Compound; Symmetry; System; Method; Volume [Å³/atom]; measured
AuI2Br; P-1; -; r²SCAN+rVV10; 34.9; -
Rb3Ca2Br7; I4/mmm; -; r²SCAN+rVV10; 36.9; -
Fe2O4H; C2/m; -; r²SCAN+U; 9.0; -
Fe6Ge2B; P-62m; -; r2SCAN meta-GGA; 11.4; -
MnCa2SrN3; P21/m; -; r2SCAN meta-GGA; 17.0; -
Mn5P2Se2; Pccm; -; r2SCAN meta-GGA; 21.2; -
Al2Ca3B14; I4/mmm; nonmagnetic calculation; r2SCAN meta-GGA; 11.0; -
Ti3Ca2SrN6; C2/m; -; r2SCAN meta-GGA; 12.0; -
Bi3Sn6Pt4Sb3; R3; -; r2SCAN meta-GGA; 27.1; -
PbLu2O4; Cmcm; -; DFT (PBE); 14.9; -
MgNi2; P63/mmc; -; r2SCAN meta-GGA; 12.8; -
Mn2CoBr6; Pnnm; -; r²SCAN+U; 26.3; -
rhombohedral pyrochlore Co2La3Sb3O14; -; -; r²SCAN+U; 13.1; -
SnLuCs; P4/nmm; -; r2SCAN meta-GGA; 41.9; -
MgNi2Sb; Fm-3m; -; DFT (PBE); 14.8; volume 13.84 Å³/atom (diffraction)
SnMgTl2S4; I-42m; -; r²SCAN+rVV10; 24.9; -
YFe4B; P6/mmm; -; r2SCAN meta-GGA; 13.1; -
MoCaSiN4; I-4; -; DFT (PBE); 15.4; -
LaPt3B2; P6/mmm; -; r2SCAN meta-GGA; 14.7; -
FeCuBa2S4; P-1; -; r2SCAN meta-GGA; 25.2; -
Th3N4; R-3m; -; DFT (PBEsol); 16.5; volume 16.96 Å³/atom (diffraction)
BaAgSeF; P4/nmm; -; r²SCAN+rVV10; 22.0; -
YGd15O20Se4; Pm; -; r2SCAN meta-GGA; 16.0; -
Sb3O4Cl; P2/c; -; r²SCAN+rVV10; 17.8; -
ThBi2O3F4; P63/mmc; -; r2SCAN meta-GGA; 14.3; -
chalcopyrite GaCuS2; -; -; r²SCAN+rVV10; 18.4; volume 18.72 Å³/atom (diffraction)
NbFeCsSe4; I-4; -; r2SCAN meta-GGA; 32.4; -
AlOs3Hf9Si; P63/mmc; -; r2SCAN meta-GGA; 19.1; -
VAgF7; C2; -; r²SCAN+U; 14.6; -
KFeSe2O8; C2/m; -; r²SCAN+U; 15.0; -
SbSBrCl6; P-1; -; r²SCAN+D4; 29.9; -
Co2Ni2Zn; I4/mmm; -; DFT (PBEsol); 10.8; -